formula  space group  system  method  remark  result  measured
Ba2HfMnO6  P4/mmm  on the lattice of Ba2TiMnO6  DFT (PBEsol)  -  net magnetic moment 0.30 μB/atom  -
ordered MgS0.2Se0.8  R3m, #160  -  DFT-LDA  -  theoretical band gap 2.32 eV  -
ordered Cd0.5Zn0.5S  P-4m2, #115  (110) biaxial strain, ε∥ = +1%, ε⊥ = 0  DFT (PBE)  without LO-TO splitting  highest zone-center phonon frequency 285 cm-1  -
MnP-type FeP  Pnma  -3% biaxial strain in the (010) plane  DFT (PBE)  -  volume 11.0 Å³/atom  unstrained FeP (Pnma): volume = 11.80 Å³/atom (diffraction)
Ca2RuNbO6  P4/mmm  -  PW91  -  density of states within about 0.2 eV of the Fermi level 0.236 states/eV per atom; largest spin moment on one atom 0.843 μB  -
NaInSe2  R-3m  -  DFT (PBEsol)  without LO-TO splitting  highest zone-center phonon frequency 201 cm-1  -
ordered Cd0.5Hg0.5Te  R3m, #160  -  Stillinger-Weber (force field)  -  volume 33.8 Å³/atom  -
21R-SiC  -  (10-10) biaxial strain, ε = -0.8%  DFT (PBEsol)  -  volume 10.2 Å³/atom  unstrained SiC (P3m1): volume = 10.35 Å³/atom (diffraction)